DFT results

Within GGA-PBE, K4BeP2 (R-3m) is found to have a volume of 33 Å³ per atom. As measured, K4BeP2 (R-3m) has a volume of 32.36 Å³/atom (diffraction).

cubic lead titanium oxide (Pmmm prior to relaxation) was studied in GGA-PBEsol, where its lowest optical phonon at the zone centre (negative if imaginary) equals -148.7 cm⁻¹.

Within GGA-PBEsol, FeMo2 (P-3m1) (P-3m1 ordering, 50% unlike pairs) is found to have a volume of 14 Å³ per atom.

Pb3Sn (C2/m) was studied in r²SCAN, where its bulk modulus equals 45 GPa.

In2GaAlO6 (P-6m2) was studied in r²SCAN, where its mean electron mass equals 0.26 electron masses.

HfPI (P3m1) was studied in vdW-DF2, where its bulk modulus equals 27 GPa.

Within MACE-MPA-0 (machine-learned potential), AuCu5I6 (P3m1) (-2% biaxial strain parallel to (11-20)) is found to have a volume of 29 Å³ per atom.

Within PBE+D3, double perovskite Cs2CuBiCl6 (Fm-3m) (at 2 GPa) (remark: without LO-TO splitting) is found to have a top optical phonon of 280 cm⁻¹.